Q: What does PET-OMat-S (machine-learned potential) give for tetragonal CuPtCo$_{2}$ [P4mm]?
A: The bulk modulus is 185 GPa.

Task: estimate the MACE-MPA-0 (machine-learned potential) result for Pb5MgSe3Te3 [P3m1].
Answer: G$_{H}$ 19.87 GPa, Hill-averaged Young's modulus 51.43 GPa, single-crystal elastic constant C11 63.99 GPa, single-crystal elastic constant C12 27.84 GPa, single-crystal elastic constant C13 32.22 GPa and single-crystal elastic constant C33 62.00 GPa

Q: What does PET-MAD-S 1.6 (machine-learned potential) give for tetragonal Al$_{2}$Ga$_{2}$NAs$_{3}$ [P$\bar{4}$m2] (+1.5% (001) biaxial strain)?
A: The volume is 20 Å³/atom.

Q: What does DFT-PBEsol give for monoclinic CdCs$_{2}$PH [P2$_{1}$/m]?
A: The volume is 32 Å³/atom.

Task: estimate the DFT-r2SCAN result for NaCrS2 [P-3m1].
Answer: maximum local spin moment 2.933 μ_B and local orbital moment on the most magnetic species -0.015 μ_B
In experiments on NaCrS2 (O3-type layered, rhombohedral, R-3m), the ordered moment is 3 μB (for Cr, quoted experimental value).

Q: What does DFT (LDA) give for rhombohedral Na$_{2}$RbP [R3m] (at the lattice parameters of CsNa$_{2}$P)?
A: The near-Fermi-level density of states (DOS, window half-width ≈ 0.2 eV) is 0.243 states/eV per atom and the average v$_{F}$ is 1.357 10⁵ m/s.

Q: What does DFT-PBEsol give for tetragonal AlInZrNb [P4mm]?
A: The lowest zone-center optical phonon frequency (negative if imaginary) is 106.0 1/cm.

Task: estimate the LAK result for monoclinic Zn$_{3}$BeHg$_{2}$Mg$_{2}$S$_{8}$ [Pm].
Answer: calculated E$_{g}$ 1.8 eV

Q: What does PET-OMat-S (machine-learned potential) give for monoclinic AlB$_{3}$P$_{3}$As [Cm]?
A: The volume is 15 Å³/atom.

Q: What does SevenNet-l3i5 (machine-learned potential) give for rhombohedral Sc$_{2}$TeSe [R3m] (R3m chemical order, 55% hetero-pairs)?
A: The E$_{rel}$ (reference: R3m ordering, 40% unlike pairs) is 11.46 meV per atom.

Task: estimate the DFT-r2SCAN result for cubic PtBaGe [P2$_{1}$3] (-3% (001) biaxial strain).
Answer: volumetric mass density 8.783 g/cc, average nearest-neighbor distance 2.681 Å, shortest Ge–neighbor distance in the first coordination shell 2.426 Å, largest Ge–ligand distance in the first coordination shell 2.431 Å and strain along the (001) plane normal 3.980 %

Task: estimate the LDA (VWN) result for rhombohedral Cr$_{2}$Ti$_{2}$HfN$_{5}$ [R3m] (-3.6% (10$\bar{1}$0) biaxial strain).
Answer: net spin moment 0.4 μB per atom

Q: What does DFT-r2SCAN give for Pb2SnZnSe4 [Pm]?
A: The median ħω of optical transitions is 4.077 eV.

Task: estimate the DFT-r2SCAN result for monoclinic ScAu$_{2}$LaO$_{4}$ [C2/m] (remark: doubtful).
Answer: direction-averaged hole mass m$_{h}$ (harmonic mean) 0.919 m_e

Q: What does DFT-r2SCAN give for trigonal bismuth trisulfide [P31c] (-0.8% (0001) biaxial strain) (remark: doubtful)?
A: The direction-averaged hole mass m$_{h}$ (harmonic mean) is 0.624 m_e.

Q: What does PET-OMat-S (machine-learned potential) give for tetragonal CdLi$_{2}$SiTe$_{4}$ [I$\bar{4}$2m] (under uniaxial strain of -2.25% in the [001] direction)?
A: The volume is 31 Å³/atom.